First-principles data

delafossite CuGaO2 [#166], +2.4% uniaxial deformation along [0001] | DFT-PBEsol | energy relative to the unstrained cell 7.931 meV/atom | uniaxial stress, positive in tension 9.988 GPa
Mg3Sb2 [P-3m1], -1.5% biaxial strain in the (0001) plane | DFT-PBEsol (remark: doubtful: the gap is so narrow that the bands may be inverted) | hole mass (harmonic mean over directions) 0.179 m_e; vs experiment: unstrained Mg3Sb2 (hexagonal, P-3m1): hole mass 0.57 m_e (density-of-states)
wurtzite CdSe | DFT-r2SCAN | volume 29 Å³/atom; vs experiment: volume 28.05 Å³/atom (diffraction)
A15 V3Ir | DFT-r2SCAN | volume 13 Å³/atom; vs experiment: volume 13.70 Å³/atom (diffraction)
cubic Laves phase HfW2 | DFT-PBEsol | electron-phonon coupling constant λ 0.212 | electrons' mean free path at 300 K 15.15 nm
Al3Pb [#221] | DFT-PBE (remark: doubtful: the cell and its end members may not have kept one structure) | energy of mixing from Pb and Al in the Fm-3m structure 299.4 meV/atom
hexagonal La2O2S, (0001) biaxial strain, ε = +2.4% | MACE-MPA-0 (machine-learned potential) | energy relative to the unstrained cell 10.41 meV/atom | mean in-plane stress, positive in tension 3.327 GPa
WSi [#221], fixed RuSi cell | DFT-PBEsol | density of states within about 0.2 eV of the Fermi level 0.949 states/eV per atom | mean Fermi velocity 5.328 10⁵ m/s